DFT results

SnMgO2 (P21/m)
functional: PBE0@PBE
calculated minimum direct energy gap: 3.895 eV

TiSiC2 (R3m, no. 160)
functional: LDA (VWN)
calculated minimum direct energy gap: 1.309 eV

zinc-blende BP
functional: GW (G0W0@PBE)
calculated minimum direct energy gap: 4.258 eV
expt.: BP (F-43m): smallest direct gap = 4.25 eV (film, photo- and electroreflectance)

Mo2S3Se, sheet, +1.5% uniaxial strain along a shortest lattice vector
functional: HSE06@PBE
calculated minimum direct energy gap: 2.071 eV

chalcopyrite CuInSe2
functional: HSE06 hybrid DFT
calculated minimum direct energy gap: 0.619 eV
expt.: band gap = 1.0 eV

InGa2AlP4 (Pm)
functional: HSE06@PBE
calculated minimum direct energy gap: 2.039 eV

Ca3GeSe4 (Pmmm, no. 47)
functional: r2SCAN meta-GGA
calculated minimum direct energy gap: 1.624 eV

CuGaO2 (Pna21, no. 33), -1.5% biaxial strain in the (100) plane, other dimensions held
functional: PBE+D3
calculated minimum direct energy gap: 0.207 eV
expt.: unstrained CuGaO2 (Pna21): band gap = 1.47 eV (powder, diffuse reflectance absorption edge)

ScIn3O6 (Cm, no. 8)
functional: HSE06 hybrid DFT
calculated minimum direct energy gap: 3.499 eV

NaLi7O4 (P-43m, no. 215), +3% shear strain between [110] and [001]
functional: HSE06@PBE
calculated minimum direct energy gap: 6.029 eV

CaI2 (Pnnm, no. 58)
functional: GW (G0W0@PBE)
calculated minimum direct energy gap: 5.510 eV

ZnInPS (R3m, no. 160)
functional: HSE06@PBE
calculated minimum direct energy gap: 1.554 eV

PbSiAsSb (R3m, no. 160)
functional: DFT-LDA
remark: doubtful: the gap is so narrow that the bands may be crossed or inverted
calculated minimum direct energy gap: 0.857 eV

tetragonal NaNbO3 (P4/mbm, no. 127), -1% biaxial strain in the (110) plane
functional: DFT (PBE)
calculated minimum direct energy gap: 1.988 eV
expt.: unstrained NaNbO3 (Pbcm): smallest direct gap = 4.45 eV (295 K, spectroscopic ellipsometry)

HfZrSi2O8 (C222, no. 21), +1% uniaxial strain along [100]
functional: HSE06@PBE
calculated minimum direct energy gap: 5.498 eV

K3LiO2 (Pn-3m)
functional: DFT-LDA
calculated minimum direct energy gap: 1.549 eV

vacancy-ordered double perovskite Cs2PbCl6 (Fm-3m, no. 225), +2.25% uniaxial strain along [111]
functional: HSE06@PBE
calculated minimum direct energy gap: 2.559 eV

KBe2BO3F2 (R32, no. 155), +1.6% uniaxial strain along [11-20]
functional: HSE06@PBE
calculated minimum direct energy gap: 8.024 eV
expt.: unstrained KBe2BO3F2 (R32): optical gap = 8.43 eV (UV absorption edge)

rhombohedral perovskite LaAlO3, +1% biaxial strain in the (11-20) plane
functional: HSE06@PBE
calculated minimum direct energy gap: 5.450 eV
expt.: unstrained LaAlO3 (perovskite, R-3c): band gap = 5.6 eV

InAlPAs (P3m1)
functional: HSE06@PBE
calculated minimum direct energy gap: 1.301 eV

Al3PAsSb (P3m1, no. 156)
functional: r2SCAN0
calculated minimum direct energy gap: 2.359 eV

In4Se3S (P3m1, no. 156), +2% biaxial strain in the (0001) plane
functional: GW (G0W0@PBE)
calculated minimum direct energy gap: 0.455 eV

HfZr3O8 (C2/m, no. 12), -3% uniaxial strain along [010]
functional: PBE0@PBE
calculated minimum direct energy gap: 6.317 eV

Sb2S3, nanosheet, +1.2% uniaxial strain along a shortest lattice vector
functional: HSE06@PBE
calculated minimum direct energy gap: 1.379 eV

Ga2Al2AsP3 (Fmm2), -1% uniaxial strain along [010]
functional: HSE06@PBE
calculated minimum direct energy gap: 2.274 eV

B4AlSbAs4 (Cm)
functional: HSE06@PBE
calculated minimum direct energy gap: 1.529 eV

wurtzite GaN (P63mc), +0.5% uniaxial strain along [11-20]
functional: HSE06@PBE
calculated minimum direct energy gap: 3.177 eV
expt.: unstrained GaN (hexagonal, P63mc): band gap = 3.4 eV

cubic CsPbBr3 (Pm-3m, no. 221), +0.75% shear strain between [001] and [110]
functional: DFT (PBE)
calculated minimum direct energy gap: 1.778 eV

BaPbZr2O6 (Cm, no. 8)
functional: DFT-LDA
calculated minimum direct energy gap: 3.707 eV

In2SeS (P21/m, no. 11)
functional: PBEsol+D3(BJ)
calculated minimum direct energy gap: 1.002 eV

Ge2SbAlTe5 (P3m1)
functional: rev-vdW-DF2
remark: doubtful: the gap is so narrow that the bands may be crossed or inverted
calculated minimum direct energy gap: 0.487 eV

Cd2Ge2N3Cl3 (R3)
functional: r2SCAN+D3(BJ)
calculated minimum direct energy gap: 1.500 eV